{"compound": "In2AlNAs2", "space_group": "Cm, #8", "method": "r²SCAN", "remark": "without LO-TO splitting", "highest phonon wavenumber at q = 0 (without LO–TO splitting) [cm-1]": 677}
{"compound": "SnPb5Te6", "space_group": "P-31m, #162", "method": "LDA", "calculated E_gap [eV]": 0.00}
{"compound": "Ca2InGaN2", "space_group": "P4mm", "system": "at 3 GPa", "method": "r²SCAN", "lowest optical phonon frequency at Γ (imaginary shown as negative) [cm-1]": 111.0}
{"compound": "Mg4SnGe3N8", "space_group": "P1", "method": "GGA-PBEsol", "electron effective mass m* [m_0]": 0.22}
{"compound": "KInO2", "space_group": "R-3m", "system": "on the lattice of KLuO2", "method": "optB88-vdW", "remark": "without LO-TO splitting", "highest phonon wavenumber at q = 0 (without LO–TO splitting) [cm-1]": 470}
{"compound": "Cd5S4Te", "space_group": "P3m1, #156", "method": "TM", "remark": "doubtful: it includes the strain energy of another functional's geometry", "ΔH_f [eV/atom]": -0.52}
{"compound": "zinc-blende cadmium(II) telluride", "space_group": "F-43m, #216", "system": "+0.8% uniaxial strain parallel to [110]", "method": "LDA", "cell volume per atom [Å3/atom]": 33.2, "experimental value": "unstrained CdTe (F-43m): volume 34.01 Å³/atom (diffraction)"}
{"compound": "MgCu2ZnGa2", "space_group": "P-3m1, #164", "method": "PET-MAD-S 1.6 (machine-learned potential)", "Voigt–Reuss–Hill shear modulus [GPa]": 16.85, "Young's modulus (Voigt–Reuss–Hill average) [GPa]": 47.11, "second-order elastic constant C11 [GPa]": 160.2, "second-order elastic constant C12 [GPa]": 90.40, "second-order elastic constant C13 [GPa]": 50.49, "second-order elastic constant C33 [GPa]": 73.65}
{"compound": "TiPtCu", "space_group": "P4/nmm, #129", "method": "GGA-PBEsol", "remark": "without LO-TO splitting", "highest phonon wavenumber at q = 0 (without LO–TO splitting) [cm-1]": 289}
{"compound": "In2Sc3P4N", "space_group": "Cm, #8", "method": "PET-OMAD-S (machine-learned potential)", "θ_D^el [K]": 322.1}
{"compound": "SrBi2ZrO6", "space_group": "R-3, #148", "method": "r²SCAN", "remark": "doubtful", "electron effective mass m* [m_0]": 0.69}
{"compound": "zinc metatitanate (ZnTiO3)", "space_group": "P-1, #2", "system": "(001)-plane biaxial strain: +1%", "method": "LDA", "calculated smallest direct gap [eV]": 3.114, "experimental value": "unstrained ZnTiO3 (R-3): band gap 3.06 eV"}
{"compound": "Al2NP", "space_group": "R3m", "system": "-4.5% biaxial strain in the (0001) plane", "method": "r²SCAN", "energy difference ΔE with respect to the unstrained lattice [meV atom⁻¹]": 50.62, "average in-plane stress (tensile positive) [GPa]": -12.38}
{"compound": "hcp Cd", "space_group": "P63/mmc", "method": "HSE12s", "remark": "doubtful: the k-mesh, or the interpolation on it, may be too coarse", "near-Fermi-level density of states (DOS, window half-width ≈ 0.4 eV) [states/eV per atom]": 0.261}
{"compound": "Cd2ZnSe3", "space_group": "Imm2, #44", "method": "GGA-PBEsol", "cell volume per atom [Å3/atom]": 26.1}
{"compound": "Ga2AlBP4", "space_group": "I-42m", "method": "HSE06", "calculated smallest direct gap [eV]": 1.810}